MVS gives Mg2Hg2Se3S (Pm) a photon energy at which the absorption coefficient reaches 10 μm⁻¹ of 3.014 eV, a R(589 nm) of 19.70 %, an optical constant n at 589 nm of 2.589, an extinction coefficient at 589 nm of 0.130, an optical constant n at 193 nm of 2.437 and an extinction coefficient at 193 nm of 1.350.
B1WC gives SO$_{2}$ (Aea2) a photon energy at which the absorption coefficient reaches 10 μm⁻¹ of 5.158 eV, a R(589 nm) of 6.282 %, an optical constant n at 589 nm of 1.669, an extinction coefficient at 589 nm of 0.000, an optical constant n at 193 nm of 2.236 and an extinction coefficient at 193 nm of 0.626. Measurements on SO2 (Aea2) find a refractive index of 1.48 (film, at 670 nm, 85 K, two-angle laser interferometry).
vdW-DF2 predicts that BaCu$_{3}$InS$_{4}$ (Ama2) has a photon energy at which the absorption coefficient reaches 10 μm⁻¹ of 2.003 eV, a R(589 nm) of 29.14 %, an optical constant n at 589 nm of 3.241, an extinction coefficient at 589 nm of 0.555, an optical constant n at 193 nm of 2.060 and an extinction coefficient at 193 nm of 1.727.
hybrid DFT (HSE06) predicts that SrSbAsO$_{6}$ (P312) has a photon energy at which the absorption coefficient reaches 10 μm⁻¹ of 5.902 eV, a R(589 nm) of 7.962 %, an optical constant n at 589 nm of 1.786, an extinction coefficient at 589 nm of 0.000, an optical constant n at 193 nm of 2.150 and an extinction coefficient at 193 nm of 0.307.
hybrid DFT (HSE06) gives Lu$_{2}$MoWN$_{6}$ (R3) a photon energy at which the absorption coefficient reaches 10 μm⁻¹ of 2.544 eV, a R(589 nm) of 33.56 %, an optical constant n at 589 nm of 3.754, an extinction coefficient at 589 nm of 0.000, an optical constant n at 193 nm of 2.343 and an extinction coefficient at 193 nm of 1.416.
hybrid DFT (HSE06) predicts that Ag$_{6}$Si$_{2}$O$_{7}$ (P2/c) (remark: doubtful: the cell may not be fully relaxed) has a photon energy at which the absorption coefficient reaches 10 μm⁻¹ of 2.809 eV, a R(589 nm) of 16.05 % and an extinction coefficient at 589 nm of 0.053.
HSE12 predicts that CaBF$_{5}$ (Pmn2$_{1}$) has a photon energy at which the absorption coefficient reaches 10 μm⁻¹ of 11.19 eV, a R(589 nm) of 2.760 %, an optical constant n at 589 nm of 1.398, an extinction coefficient at 589 nm of 0.000, an optical constant n at 193 nm of 1.447 and an extinction coefficient at 193 nm of 0.000.
hybrid DFT (HSE06) predicts that CdSc2SnO6 (R3) (+1% uniaxial strain along [0001]) has a photon energy at which the absorption coefficient reaches 10 μm⁻¹ of 5.277 eV, a R(589 nm) of 11.21 %, an optical constant n at 589 nm of 2.007, an extinction coefficient at 589 nm of 0.000, an optical constant n at 193 nm of 2.633 and an extinction coefficient at 193 nm of 0.536.
N12-SX predicts that CaSnO3 (P4/mbm) (on the lattice of CaZrO3) has a photon energy at which the absorption coefficient reaches 10 μm⁻¹ of 4.761 eV, a R(589 nm) of 9.893 %, an optical constant n at 589 nm of 1.918, an extinction coefficient at 589 nm of 0.000, an optical constant n at 193 nm of 2.167 and an extinction coefficient at 193 nm of 0.353.
TASK predicts that Pb$_{3}$SnSe$_{3}$Te (Amm2) has a photon energy at which the absorption coefficient reaches 10 μm⁻¹ of 1.828 eV, a R(589 nm) of 46.68 %, an optical constant n at 589 nm of 5.044, an extinction coefficient at 589 nm of 1.145, an optical constant n at 193 nm of 0.676 and an extinction coefficient at 193 nm of 1.628.
mTASK predicts that antifluorite Mg$_{2}$Ge has a photon energy at which the absorption coefficient reaches 10 μm⁻¹ of 3.188 eV, a R(589 nm) of 28.92 %, an optical constant n at 589 nm of 3.327, an extinction coefficient at 589 nm of 0.000, an optical constant n at 193 nm of 0.987 and an extinction coefficient at 193 nm of 2.591. Experimentally, it has a refractive index of 3.9 (at 550 nm, approximate value).
mBEEF gives high-pressure clinoenstatite (MgSiO$_{3}$) (C2/c) (+2% biaxial strain parallel to (100), zero out-of-plane strain) a photon energy at which the absorption coefficient reaches 10 μm⁻¹ of 7.407 eV, a R(589 nm) of 5.773 %, an optical constant n at 589 nm of 1.633, an extinction coefficient at 589 nm of 0.000, an optical constant n at 193 nm of 1.850 and an extinction coefficient at 193 nm of 0.045. Measurements on unstrained MgSiO3 (clinoenstatite) find a refractive index of 1.66 (at 589 nm, single listed index).
DFT (LDA) gives MgTe (Fm$\bar{3}$m) a photon energy at which the absorption coefficient reaches 10 μm⁻¹ of 2.494 eV, a R(589 nm) of 32.83 %, an optical constant n at 589 nm of 3.684, an extinction coefficient at 589 nm of 0.002, an optical constant n at 193 nm of 1.242 and an extinction coefficient at 193 nm of 2.766.
DFT-PBEsol predicts that Sr$_{2}$ZrTiO$_{6}$ (P4/mmm) has a photon energy at which the absorption coefficient reaches 10 μm⁻¹ of 3.156 eV, a R(589 nm) of 18.87 %, an optical constant n at 589 nm of 2.536, an extinction coefficient at 589 nm of 0.005, an optical constant n at 193 nm of 2.419 and an extinction coefficient at 193 nm of 1.284.
DFT (r2SCAN) predicts that ordered Ti$_{0.5}$Zr$_{0.5}$O$_{2}$ (C2/m) has a photon energy at which the absorption coefficient reaches 10 μm⁻¹ of 3.850 eV, a R(589 nm) of 15.40 %, an optical constant n at 589 nm of 2.292, an extinction coefficient at 589 nm of 0.000, an optical constant n at 193 nm of 2.301 and an extinction coefficient at 193 nm of 1.124. In the lab, Ti0.5Zr0.5O2 (Pbcn) shows a refractive index of 2.2 (film, at 500 nm).
rev-vdW-DF2 gives InB$_{3}$N$_{2}$P$_{2}$ (Pmm2) ((010) plane strained biaxially by +3%) a photon energy at which the absorption coefficient reaches 10 μm⁻¹ of 0.928 eV, a R(589 nm) of 35.79 %, an optical constant n at 589 nm of 3.035, an extinction coefficient at 589 nm of 1.620, an optical constant n at 193 nm of 3.086 and an extinction coefficient at 193 nm of 2.240.
MGGAC gives ordered Sn$_{0.5}$Si$_{2.5}$N$_{4}$ (Pm) (sheared by +6.75% between the [010] and [001] axes) a photon energy at which the absorption coefficient reaches 10 μm⁻¹ of 5.353 eV, a R(589 nm) of 11.32 %, an optical constant n at 589 nm of 2.014, an extinction coefficient at 589 nm of 0.000, an optical constant n at 193 nm of 2.424 and an extinction coefficient at 193 nm of 0.320.
DD-RSH-CAM gives massicot (PbO) (+2% uniaxial deformation along [010]) a photon energy at which the absorption coefficient reaches 10 μm⁻¹ of 3.853 eV, a R(589 nm) of 18.14 %, an optical constant n at 589 nm of 2.484, an extinction coefficient at 589 nm of 0.000, an optical constant n at 193 nm of 2.006 and an extinction coefficient at 193 nm of 1.721. Experimentally, unstrained PbO (massicot, Pbcm) has a refractive index of 2.51 (at 589 nm).
DD-r2SCANH predicts that LuGaCl6 (C2) (on the lattice of InGaCl6) has a photon energy at which the absorption coefficient reaches 10 μm⁻¹ of 6.910 eV, a R(589 nm) of 7.559 %, an optical constant n at 589 nm of 1.758, an extinction coefficient at 589 nm of 0.000, an optical constant n at 193 nm of 2.055 and an extinction coefficient at 193 nm of 0.000.
hybrid DFT (HSE06) predicts that Ta2O5 (C2/m) (at 6 GPa) has a photon energy at which the absorption coefficient reaches 10 μm⁻¹ of 4.712 eV, a R(589 nm) of 12.81 %, an optical constant n at 589 nm of 2.115, an extinction coefficient at 589 nm of 0.000, an optical constant n at 193 nm of 2.307 and an extinction coefficient at 193 nm of 0.897. Measurements on Ta2O5 (phase not stated) at ambient pressure find a refractive index of 2.27 (at 488 nm).
DD-r2SCANH gives CsCaSbCl$_{6}$ (P312) (+1% biaxial strain parallel to (0001), zero out-of-plane strain) a photon energy at which the absorption coefficient reaches 10 μm⁻¹ of 6.009 eV, a R(589 nm) of 6.316 %, an optical constant n at 589 nm of 1.671, an extinction coefficient at 589 nm of 0.000, an optical constant n at 193 nm of 1.816 and an extinction coefficient at 193 nm of 1.979.
GW (G₀W₀@HSE06) gives Au2MgSiS3Se (Cm) a photon energy at which the absorption coefficient reaches 10 μm⁻¹ of 3.121 eV, a R(589 nm) of 21.05 %, an optical constant n at 589 nm of 2.696, an extinction coefficient at 589 nm of 0.000, an optical constant n at 193 nm of 2.286 and an extinction coefficient at 193 nm of 1.590.
HSE06+D3(BJ) predicts that InSbSeTe2 (R3m) (at 2 GPa) has a photon energy at which the absorption coefficient reaches 10 μm⁻¹ of 1.382 eV, a R(589 nm) of 51.00 %, an optical constant n at 589 nm of 4.032, an extinction coefficient at 589 nm of 2.756, an optical constant n at 193 nm of 1.218 and an extinction coefficient at 193 nm of 1.779.
r2SCAN+D3(BJ) predicts that CS$_{2}$ (Cmce) (at 1 GPa) has a photon energy at which the absorption coefficient reaches 10 μm⁻¹ of 3.193 eV, a R(589 nm) of 19.47 %, an optical constant n at 589 nm of 2.579, an extinction coefficient at 589 nm of 0.000, an optical constant n at 193 nm of 1.232 and an extinction coefficient at 193 nm of 0.102.
DFT-PBEsol gives monoclinic SrAl$_{2}$O$_{4}$ a photon energy at which the absorption coefficient reaches 10 μm⁻¹ of 5.624 eV, a R(589 nm) of 7.701 %, an optical constant n at 589 nm of 1.768, an extinction coefficient at 589 nm of 0.000, an optical constant n at 193 nm of 2.193 and an extinction coefficient at 193 nm of 0.264. In experiments on it, the refractive index is 1.663 (at 589 nm, greatest principal value).
r2SCANh gives K2NiF4-type Ba$_{2}$SnO$_{4}$ (uniaxial strain ∥ [110]: +2%, transverse dimensions constant) a photon energy at which the absorption coefficient reaches 10 μm⁻¹ of 4.999 eV, a R(589 nm) of 10.59 %, an optical constant n at 589 nm of 1.965, an extinction coefficient at 589 nm of 0.000, an optical constant n at 193 nm of 2.424 and an extinction coefficient at 193 nm of 0.460.
revTPSS predicts that Cs5AuO2Te (P4/mmm) (-1.5% uniaxial strain along [001]) has a photon energy at which the absorption coefficient reaches 10 μm⁻¹ of 2.787 eV, a R(589 nm) of 13.92 %, an optical constant n at 589 nm of 2.189, an extinction coefficient at 589 nm of 0.054, an optical constant n at 193 nm of 1.470 and an extinction coefficient at 193 nm of 0.998.
hybrid DFT (HSE06) gives LiBiO$_{2}$ (P6$_{3}$/mmc) a photon energy at which the absorption coefficient reaches 10 μm⁻¹ of 3.519 eV, a R(589 nm) of 13.60 %, an optical constant n at 589 nm of 2.168, an extinction coefficient at 589 nm of 0.000, an optical constant n at 193 nm of 1.839 and an extinction coefficient at 193 nm of 1.331.
GW (G₀W₀@HSE06) predicts that rhombohedral double perovskite Ba$_{2}$BiSbO$_{6}$ has a photon energy at which the absorption coefficient reaches 10 μm⁻¹ of 4.533 eV, a R(589 nm) of 13.07 %, an optical constant n at 589 nm of 2.132, an extinction coefficient at 589 nm of 0.000, an optical constant n at 193 nm of 2.420 and an extinction coefficient at 193 nm of 1.065.
evGW@r2SCAN predicts that Pb$_{3}$MgSe$_{4}$ (I4/mmm) has a photon energy at which the absorption coefficient reaches 10 μm⁻¹ of 2.038 eV, a R(589 nm) of 43.21 %, an optical constant n at 589 nm of 4.761, an extinction coefficient at 589 nm of 0.589, an optical constant n at 193 nm of 1.224 and an extinction coefficient at 193 nm of 1.585.
rSCAN predicts that beta-AgGaO$_{2}$ ((100) plane strained biaxially by +1%) has a photon energy at which the absorption coefficient reaches 10 μm⁻¹ of 3.219 eV, a R(589 nm) of 13.27 %, an optical constant n at 589 nm of 2.109, an extinction coefficient at 589 nm of 0.246, an optical constant n at 193 nm of 1.929 and an extinction coefficient at 193 nm of 0.720.
hybrid DFT (HSE06) predicts that Pb2SnZnSe4 (Pm) has a photon energy at which the absorption coefficient reaches 10 μm⁻¹ of 2.338 eV, a R(589 nm) of 29.86 %, an optical constant n at 589 nm of 3.407, an extinction coefficient at 589 nm of 0.086, an optical constant n at 193 nm of 1.381 and an extinction coefficient at 193 nm of 1.911.